With r2SCAN, we obtain for HfFeIn<sub>5</sub> (P4/mmm, tetragonal) a number of electrons in occupied 5d states per Hf atom of 3.2, an occupied Hf 5d band center relative to the Fermi level of -2.49 eV, a number of electrons in occupied 3d states per Fe atom of 6.9, an occupied Fe 3d band center relative to the Fermi level of -2.58 eV, a number of electrons in occupied 5s states per In atom of 1.1 and an occupied In 5s band center relative to the Fermi level of -6.25 eV. With r2SCAN, we obtain for SrFe<sub>2</sub>As<sub>2</sub> (I4/mmm, tetragonal) an average Bader volume of Sr of 19.3 Å³, an average Bader volume of Fe of 13.2 Å³ and an average Bader volume of As of 27.0 Å³. Calculations on C12H7Cl3 (Cc) with r²SCAN+rVV10 yield a splitting of the top two valence bands of 0.00 eV. With r2SCAN, we obtain for CaAu<sub>2</sub>Ga (R-3m, rhombohedral) an Au–Ga nearest-neighbor distance of 2.68 Å and a Ca–Au nearest-neighbor distance of 3.12 Å. With r2SCAN, we obtain for V<sub>2</sub>Ni<sub>9</sub>Al (P4/mmm, tetragonal) a maximum spin moment within an atomic sphere of 0.53 Bohr magnetons. With HSE06, we obtain for ordered PuBr<sub>0.5</sub>Cl<sub>1.5</sub> (C2/m, monoclinic) a calculated E<sub>g</sub> of 0.71 eV. Calculations on Y<sub>2</sub>AuGa<sub>7</sub> (P4mm, tetragonal) with r2SCAN yield a nearest-neighbour Ga–Ga distance of 2.39 Å, an Au–Ga nearest-neighbor distance of 2.45 Å and an Y–Ga nearest-neighbor distance of 3.21 Å. With r²SCAN+rVV10, we obtain for C<sub>13</sub>H<sub>16</sub>N<sub>2</sub>O<sub>6</sub> (P-1, triclinic) a hull distance of 311 meV per atom, a cohesive energy per atom of 4.71 eV atom⁻¹ and a ρ<sub>calc</sub> of 1.50 g/cm^3. With r2SCAN, we obtain for MgZrAuZn (F-43m) a Zr 4d PDOS at E<sub>F</sub> (states/eV/Zr atom) of 0.85, an Au 5d PDOS at E<sub>F</sub> (states/eV/Au atom) of 0.11 and a Zn 3d PDOS at E<sub>F</sub> (states/eV/Zn atom) of 0.008. With r2SCAN, we obtain for Tm3Au3Sb4 (I-43d) a number of electrons in occupied 5p states per Sb atom of 3.7 and an occupied Sb 5p band center relative to the valence band maximum of -2.82 eV. With r2SCAN, we obtain for MgIn<sub>3</sub> (P4/mmm, tetragonal) an elastic constant C<sub>11</sub> of 58.8 GPa, an elastic constant C<sub>12</sub> of 33.4 GPa, an elastic constant C<sub>13</sub> of 38.4 GPa, an elastic constant C<sub>33</sub> of 50.1 GPa, an elastic constant C<sub>44</sub> of 5.4 GPa and an elastic constant C<sub>66</sub> of 9.9 GPa. Experiment gives PtF4 (Fdd2) a density of 7.08 g/cm³ and a formation enthalpy of -681.2 kJ/mol (at 298 K, by solution calorimetry). With r²SCAN+rVV10, we obtain for PtF<sub>4</sub> (P2/c, monoclinic) a hull distance of 70 meV per atom, a cohesive energy per atom of 3.32 eV atom⁻¹, a ρ<sub>calc</sub> of 6.76 g/cm^3 and an E<sub>form</sub> (SOC) of -1.417 eV atom⁻¹. With r²SCAN+rVV10, we obtain for C9H9N (P21/c) an average Bader volume of C of 11.5 Å³, an average Bader volume of H of 6.4 Å³ and an average Bader volume of N of 14.5 Å³. Calculations on Ce<sub>4</sub>YN<sub>5</sub> (I4/mmm, tetragonal) with r2SCAN yield a magnetization M of 0.00 μB/atom. Calculations on Mn<sub>2</sub>Ga<sub>2</sub>Sn (C2/m, monoclinic) with r2SCAN yield a normalized volume derivative of the magnetic moment, (V/M)(dM/dV) of 0.94 and a bulk modulus −V(∂P/∂V) of 61.5 GPa. Calculations on InTcI<sub>6</sub> (C2/m, monoclinic) with r²SCAN+rVV10 shifted to the HSE06 gap yield a refractive index in the long-wavelength limit of 2.49, a high-frequency dielectric constant ε<sub>∞</sub> of 6.22, an optical constant n at 589 nm of 2.67, a Δn (long-wavelength limit) of 0.441, an optical anisotropy Δn (589 nm) of 0.088 and a photon energy hν at the 1 per micron onset of direct absorption of 1.64 eV. With r2SCAN, we obtain for Hf2PtN (Cmcm) a ΔH<sub>f</sub> of -1.45 eV atom⁻¹. With r²SCAN+rVV10, we obtain for MnVSe4 (C2/m) a Mn local moment of 3.30 Bohr magnetons and a V local moment of 1.41 Bohr magnetons. Calculations on Pm<sub>5</sub>Co<sub>2</sub>O<sub>12</sub> (C2/m, monoclinic) with r²SCAN+U yield a Co–O nearest-neighbor distance of 1.84 Å and a Pm–O nearest-neighbor distance of 2.34 Å. With r2SCAN, we obtain for Ba<sub>3</sub>CuNb<sub>2</sub>O<sub>9</sub> (C2/m, monoclinic) a bandgap pressure coefficient α<sub>P</sub> of -7.6 meV/GPa, a calculated hydrostatic deformation potential of the gap (dE_g/dlnV) of 1.07 eV, a calculated dE_g^dir/d ln V of 1.14 eV, a normalized volume derivative of the magnetic moment, (V/M)(dM/dV) of -0.07 and a bulk modulus −V(∂P/∂V) of 139 GPa. Calculations on CaY<sub>2</sub>Te<sub>4</sub> (Imma, orthorhombic) with r²SCAN+rVV10 yield an average Bader volume of Ca of 14.6 Å³, an average Bader volume of Y of 16.4 Å³ and an average Bader volume of Te of 47.7 Å³. Calculations on Co<sub>2</sub>Pd (I4/mmm, tetragonal) with r2SCAN yield a Co local moment of 2.15 Bohr magnetons and a Pd local moment of 0.21 Bohr magnetons. Calculations on BaY<sub>4</sub>Al<sub>5</sub> (P4/mmm, tetragonal) with r2SCAN yield a density of states at the Fermi energy of 0.45 per eV per atom. With r²SCAN+rVV10, we obtain for C<sub>5</sub>H<sub>8</sub>Cl<sub>3</sub>MnNO (P2<sub>1</sub>/c, monoclinic) a splitting between the top valence band and the next same-spin band of 0.00 eV. Calculations on Th<sub>2</sub>O(AsO<sub>3</sub>)(AsO<sub>4</sub>) (Cm, monoclinic) with r²SCAN shifted to the HSE06 gap yield a refractive index at 589 nm for light polarized along b of 1.91, a n (λ = 589 nm, E at 60° to a) of 1.93 and a principal index of refraction at λ = 589 nm with vibration direction 24° from c of 2.00. With r²SCAN+rVV10, we obtain for C<sub>4</sub>H<sub>4</sub>ClN<sub>3</sub> (Cmce, orthorhombic) a H–N nearest-neighbor distance of 1.02 Å, a C–H nearest-neighbor distance of 1.09 Å, a C–N nearest-neighbor distance of 1.33 Å, a nearest-neighbour C–C distance of 1.39 Å and a C–Cl nearest-neighbor distance of 1.73 Å. With r2SCAN, we obtain for ordered YMg<sub>0.25</sub>Zn<sub>0.75</sub> (Pmmm, orthorhombic) an Y–Zn nearest-neighbor distance of 3.03 Å and an Y–Mg nearest-neighbor distance of 3.14 Å. Calculations on hexagonal Zr4CuSnC2 (P-6m2, hexagonal) with r2SCAN yield a real part of the dielectric constant at a wavelength of 633 nm of 6.7 and an imaginary part of the relative permittivity at 633 nm of 16. Calculations on CsYMnI<sub>6</sub> (P312, trigonal) with r²SCAN+U+rVV10 yield a magnetization of 0.14 T. Calculations on Cs3SbBr6 (P42/m) with r²SCAN+rVV10 yield an electron DOS mass m<sub>de</sub> of 0.82 m0, an effective conduction band density of states (300 K) of 1.9e+19 cm^-3, an E<sub>CB2</sub> − E<sub>CB1</sub> of 0.12 eV, a valence-band hole effective mass of 3.8 m0, an effective hole mass for density of states calculations of 6.1 m0 and an effective density of states for holes at T = 300 K of 3.8e+20 cm^-3. With r²SCAN shifted to the HSE06 gap, we obtain for BiCuPdS<sub>3</sub> (P2<sub>1</sub>2<sub>1</sub>2<sub>1</sub>, orthorhombic) a refractive index in the long-wavelength limit of 3.82, a high-frequency dielectric constant ε<sub>∞</sub> of 14.6, an optical constant n at 589 nm of 4.76, a Δn (long-wavelength limit) of 0.372, an optical anisotropy Δn (589 nm) of 1.119 and a photon energy hν at the 1 per micron onset of direct absorption of 1.45 eV. With r²SCAN+rVV10, we obtain for La<sub>3</sub>GaN (Pm-3m, cubic) a shear modulus of 45.7 GPa, a modulus of elasticity of 113 GPa, a Poisson ratio (ν) of 0.24, a ρ<sub>calc</sub> of 6.45 g/cm^3, a bulk modulus −V(∂P/∂V) of 72.3 GPa and a universal anisotropy of 0.15.